Simulation summary

Formula & Space group & Case & experiment & Method & Remark & Result \\
\hline
L12 YTl$_{3}$ & - & - & - & DFT-r2SCAN & - & theoretical density 11.01 g/cm³; formation energy with respect to competing phases -22 meV per atom; cohesive energy of the solid 2.89 eV atom⁻¹; total DOS at the Fermi energy 0.49 per eV per atom \\
La$_{2}$MgNi$_{2}$ & P4/mbm, No. 127 & (110) slab, without spin polarization & - & DFT-r2SCAN & - & surface energy 1.0 J/m² \\
Tb$_{5}$SiSe$_{5}$ & C2/m, No. 12 & (010) slab & - & r2SCAN+rVV10 & - & surface energy 0.7 J/m² \\
CsCl-type ScCu & - & - & - & DFT-r2SCAN & - & B$_{0}$ 96 GPa \\
ordered Mg$_{0.5}$Hg$_{0.5}$Te & R3m, No. 160 & - & - & r2SCAN+rVV10 & - & flatness of the Wulff construction 1.029; surface energy weighted by Wulff facet area fractions 0.37 J/m² \\
Dy$_{3}$InSe$_{2}$ & P$\bar{3}$m1, No. 164 & elements: metals & - & r2SCAN+rVV10 & - & formation energy of the most stable exchange antisite pair 3.17 eV \\
MgB & R$\bar{3}$m, No. 166 & (0001) slab & - & r2SCAN+rVV10 & - & surface energy 1.1 J/m² \\
Bi12GeO20 & I23 & interstitial Cu & - & r2SCAN, against HSE06's band edges & - & donor ionization energy ΔE$_{D}$ from the conduction band edge 0.75 eV; acceptor level above the VBM 2.88 eV; trap depth of the deepest defect level, relative to the nearest band edge 1.32 eV \\
Cs$_{5}$Au$_{6}$ & Cmmm, No. 65 & - & - & DFT-r2SCAN & - & B$_{0}$ 18 GPa \\
In2Ga4O9 & P-3c1 & - & - & DFT-r2SCAN & - & magnetic moment per atom 0.0 μ_B/atom \\
hcp Gd & - & (10$\bar{1}$1) slab & - & DFT-r2SCAN & - & ΔE$_{ads}$(H$_{2}$O) at the r²SCAN level -0.88 eV; ΔE$_{ads}$(NH$_{3}$) at the r²SCAN level -0.87 eV; adsorption energy of H$_{2}$O relative to that of NH$_{3}$ at the r²SCAN level -0.012 eV \\
PtSi$_{2}$ & Pnnm, No. 58 & dilute In solute & - & DFT-r2SCAN & - & solution energy of In relative to its pure element 0.79 eV; solution energy of In referenced to its chemical potential at saturation 1.01 eV; In impurity relaxation volume Ω$_{rel}$ 9.2 Å³ \\
Sc$_{3}$Cu$_{3}$Sb$_{4}$ & I$\bar{4}$3d, No. 220 & - & - & DFT-r2SCAN & - & volume 20 Å³ per atom \\
Nb$_{3}$N$_{2}$ & C2/m, No. 12 & neutral N vacancy defect ($\mathrm{v_{N}}$), N-rich chemical potentials & - & DFT-r2SCAN & - & E$_{form}$ 2.0 eV \\
Cu$_{3}$Au$_{4}$ & I4/mmm, No. 139 & (105) slab & - & RPBE & - & work function φ 4.7 eV \\
HfTi$_{4}$Bi$_{4}$ & I4/m, No. 87 & - & - & DFT-r2SCAN & - & G-modulus 27 GPa; Young modulus 69 GPa \\
RuIr$_{4}$ & I4/m, No. 87 & - & - & DFT-r2SCAN & - & theoretical density 20.56 g/cm³; formation energy with respect to competing phases 8 meV per atom; cohesive energy of the solid 6.99 eV atom⁻¹; total DOS at the Fermi energy 0.83 per eV per atom \\
Ca$_{2}$Zn$_{3}$Ge & P$\bar{6}$m2, No. 187 & - & - & r2SCAN+rVV10 & - & magnetic moment per atom 0.0 μ_B/atom \\
Sr$_{2}$CuSn$_{3}$ & Fmmm, No. 69 & - & - & DFT-r2SCAN & - & G-modulus 29 GPa; Young modulus 72 GPa \\
RhSn4 & I41/acd & - & - & DFT-r2SCAN & - & magnetic moment per atom 0.0 μ_B/atom \\
Eu2VO4 & I4/mmm & - & volume = 13.22 Å³/atom (diffraction) & DFT-r2SCAN & - & volume 13 Å³ per atom \\
ordered Cd$_{0.25}$Zn$_{0.75}$O & I$\bar{4}$2m, No. 121 & - & - & DFT-HSE06 & - & E$_{form}$ -1.4 eV atom⁻¹ \\
Ga$_{8}$As$_{7}$N & F$\bar{4}$3m, No. 216 & - & - & r2SCAN+rVV10 & - & theoretical density 5.45 g/cm³; formation energy with respect to competing phases 135 meV per atom; cohesive energy of the solid 3.49 eV atom⁻¹; total DOS at the Fermi energy 0.06 per eV per atom \\
D03 Ta$_{3}$W & Fm$\bar{3}$m, No. 225 & dilute Pt solute & - & DFT-PBEsol & - & solution energy of Pt relative to its pure element -1.82 eV; solution energy of Pt referenced to its chemical potential at saturation 0.01 eV; Pt impurity relaxation volume Ω$_{rel}$ -1.8 Å³ \\
Tm2AlSi2 & Immm & (121) surface & - & the study of adsorption in the RPA (on RPBE's orbitals and structures) & - & RPA site-preference energy of CO (top minus best other site) 0.11 eV \\
cubic Dy4TcGa12 & Im-3m & - & - & DFT-r2SCAN & 4f moments left out & magnetic moment per atom 0.0 μ_B/atom \\
GdCo$_{2}$Ni$_{2}$B & Cmm2, No. 35 & - & - & DFT-r2SCAN & - & G-modulus 69 GPa; Young modulus 182 GPa \\
MgTe & F$\bar{4}$3m, No. 216 & - & band gap = 3.4 eV (zincblende, direct, low temperature) & G0W0 with spin-orbit coupling & - & computed E$_{g}$ 3.9 eV \\
Ti$_{4}$Co$_{4}$Ge$_{7}$ & I4/mmm, No. 139 & (110) slab, without spin polarization & - & DFT-r2SCAN & - & work function φ 4.8 eV \\
V$_{4}$Zn$_{5}$ & I4/mmm, No. 139 & (310) slab & - & DFT-r2SCAN & - & work function φ 3.7 eV \\
PbBi$_{3}$S$_{6}$ & Cmc2$_{1}$, No. 36 & (110) slab & - & r2SCAN+rVV10 & perhaps lowered by a distortion & surface energy 0.3 J/m² \\
Dy$_{3}$Ir$_{3}$Ga$_{8}$ & Immm, No. 71 & - & - & DFT-r2SCAN & 4f moments left out & magnetic moment per atom 0.0 μ_B/atom \\